Computed values

Calculations on Ga2AlP3 (gallium aluminum phosphide) in Cm, No. 8 (Cm site ordering, fraction of unlike pairs = 44%) with GFN1-xTB (tight binding) yield an average volume per atom of 22.1 Å3/atom. Calculations on Sr9Cd4Bi9 in Pbam with HSE06 hybrid DFT yield a computed energy gap of 0.00 eV. Calculations on BaPbMnO4 (barium lead manganese oxide) in I4mm, No. 107 with mBJ yield a maximum local spin moment of 2.486 μB. Calculations on Hf3Y4Si3O18 in Cm, No. 8 (cell parameters taken from Y4Hf3Ti3O18) with DFT (PBEsol) (remark: doubtful) yield a reciprocal of the direction-averaged inverse hole effective mass of 2.095 mₑ. With r2SCAN-L, we obtain for the Os-Al compound Os8Al in I4/mmm, No. 139 a DOS within ~0.2 eV of EF of 1.139 states/eV per atom. With PET-MAD-S 1.6 (machine-learned potential), we obtain for hexagonal tungsten carbide a bulk modulus B0 of 340 GPa. In the lab, it shows a bulk modulus of 383.8 GPa (polycrystal, ultrasonic velocities to 14 GPa). Calculations on CdWN2 (cadmium tungsten nitride) in P63/mmc, No. 194 with r2SCAN meta-GGA yield a density of 11.89 g cm⁻³, a mean nearest-neighbor separation of 2.198 angstrom, a cell length a of 2.963 angstrom, a lattice constant c of 11.91 angstrom and an average Cd-site bond length (6 nearest neighbors) of 2.428 angstrom. Calculations on the Nb-Ir compound Nb5Ir7 in Pmm2, No. 25 (at p = 4 GPa) with r2SCAN meta-GGA yield a d_max from Ir to its first coordination shell of 2.904 angstrom and a (V − V0)/V0 of -1.363 %. With LDA (VWN), we obtain for the Ce-Pt-In compound CePt4In in F-43m, No. 216 (+2% (001) biaxial strain) a DOS within ~0.2 eV of EF of 0.929 states/eV per atom. Calculations on BiPb4SbBr2 in Cmmm, No. 65 with r2SCAN meta-GGA yield a DOS within ~0.4 eV of EF of 0.295 states/eV per atom and an energy relative to the ordered P2/m structure of 127.3 meV atom⁻¹. Calculations on Co3Al2Se6 (cobalt aluminum selenide) in R3, No. 146 (parallel spin alignment) with HSE06 hybrid DFT yield a magnetic moment of 0.82 μB/atom. With HSE06+D3, we obtain for C4Cl3CoO4Pb in R3, No. 146 (cell parameters taken from C4Cl3CoO4Sn) a mean nearest-neighbor separation of 1.585 angstrom and an average Pb-site bond length (4 nearest neighbors) of 2.468 angstrom.